First-principles data

DFT (r2SCAN) run on SnGeSi4 (#156), (11-20) surface plane, 6.1 Å film, hydrogen-capped finished: electron affinity = 3.26 eV
DFT (LDA) run on 3R-WS2 (R3m), sheet, 5 layers (remark: doubtful) finished: electron affinity = 3.83 eV
TPSS run on rock-salt silver(I) chloride, (001) surface plane, 10.9 Å film finished: electron affinity = 4.27 eV [lab value: AgCl (Fm-3m): electron affinity = 3 eV]
DFT (LDA) run on B4N3P (Cm), (010) surface, 4.1 Å film finished: electron affinity = 4.86 eV
DFT (r2SCAN) run on zinc-blende gallium bismuthide, (110) surface plane, 9.0 Å film finished: electron affinity = 3.93 eV
PBE+D3(BJ) run on rhombohedral indium monoselenide, freestanding sheet, 3 layers finished: electron affinity = 4.71 eV [lab value: InSe (layered, R3m): electron affinity = 4.45 eV (few layers)]
PBEsol+D3 run on PbSiCS (#160), freestanding sheet, 1 layer (remark: doubtful) finished: electron affinity = 3.73 eV
hybrid DFT (HSE06) run on SnGeSTe (#160), (11-20) surface plane, 8.2 Å film finished: electron affinity = 3.79 eV
hybrid DFT (HSE06) run on 4H-tin(IV) sulfide, freestanding sheet, 1 layer finished: electron affinity = 4.92 eV [lab value: SnS2 (P-3m1): electron affinity = 4.16 eV (single crystal, 300 K, slight surface contamination, possible band bending, XPS and IPES)]
DFT (r2SCAN) run on β-manganese pyrovanadate, (010) surface plane, 4.3 Å film finished: electron affinity = 3.96 eV [lab value: Mn2V2O7 (phase not stated): electron affinity = 3.9 eV (film, n-type, undoped, UPS and optical gap)]
rev-vdW-DF2 run on In2SeS (R3m), sheet, 2 layers finished: electron affinity = 4.76 eV
rSCAN run on wurtzite gallium(III) phosphide, (10-10) surface plane, 13.4 Å film finished: electron affinity = 3.92 eV [lab value: GaP (F-43m): electron affinity = 3.8 eV]
DFT-PBE run on MgZnSSe (#156), (11-20) surface plane, 12.1 Å film finished: electron affinity = 3.70 eV
DFT-PBEsol run on WMoSe4 (C2/m), sheet, 1 layer finished: electron affinity = 3.77 eV
PBE0@PBE run on 3C-silicon carbide (#216), (110) surface plane, 4.6 Å film, hydrogen-capped finished: electron affinity = 1.89 eV
DFT-PBEsol run on bismuth(III) phosphate (#63), (001) surface plane, 10.8 Å film finished: electron affinity = 3.42 eV
HSE06@PBE run on tin zinc selenide SnZnSe2 (#160), freestanding sheet, 1 layer (remark: doubtful) finished: electron affinity = 4.66 eV
DFT-PBE run on Pb3Sn2S2Se3 (#166), (11-20) surface plane, 4.3 Å film finished: electron affinity = 3.31 eV
DFT (LDA) run on NaTaO3 (R3c), (11-20) surface, 11.0 Å film finished: electron affinity = 3.90 eV
DFT-PBE run on theta-aluminum oxide (#12), (100) surface plane, 17.4 Å film finished: electron affinity = 2.56 eV [lab value: Al2O3 (amorphous): electron affinity = 3 eV]
DFT (LDA) run on molybdomenite (lead selenite), freestanding sheet, 1 layer finished: electron affinity = 2.49 eV
HSE06@PBE run on HZO, thin film exposing the (010) face, about 10 Å thick (on the ordered crystal's own axes), with S for the outermost O finished: electron affinity = 3.96 eV
HSE06@PBE run on w-BN (P63mc), (11-20) surface, 11.5 Å film finished: electron affinity = 2.13 eV [lab value: BN (cubic, F-43m): electron affinity = -0.3 eV]
DFT (r2SCAN) run on zinc silicon nitride (#156), (11-20) surface plane, 4.6 Å film finished: electron affinity = 4.25 eV
DFT (LDA) run on In6Te3Se2S (#8), freestanding sheet, 1 layer (remark: doubtful) finished: electron affinity = 4.50 eV
HSE06@PBE run on rubidium lithium fluoride RbLiF2 (#15), (001) surface plane, 3.9 Å film finished: electron affinity = 0.86 eV
DFT-PBE run on aluminum gallium nitride AlGaN2, freestanding sheet finished: electron affinity = 2.68 eV
DFT-PBE run on barium silver sulfide BaAg2S2 (#164), (11-20) surface plane, 8.8 Å film finished: electron affinity = 3.01 eV
DFT (LDA) run on Mo3S4Se2, neutral sulfur on the selenium site (S_Se) (site 2 of 2) in a sheet, 27-atom cell (remark: doubtful) finished: electron affinity = 4.03 eV
DFT (LDA) run on Al5InN6 (C2/m), (010) surface, 8.9 Å film finished: electron affinity = 4.42 eV
PBE+D3 run on Ga2SeS (#8), freestanding sheet, 2 layers (remark: doubtful) finished: electron affinity = 3.76 eV
DFT (LDA) run on lead tin oxide PbSnO2 (#129), freestanding sheet, 4 layers finished: electron affinity = 4.14 eV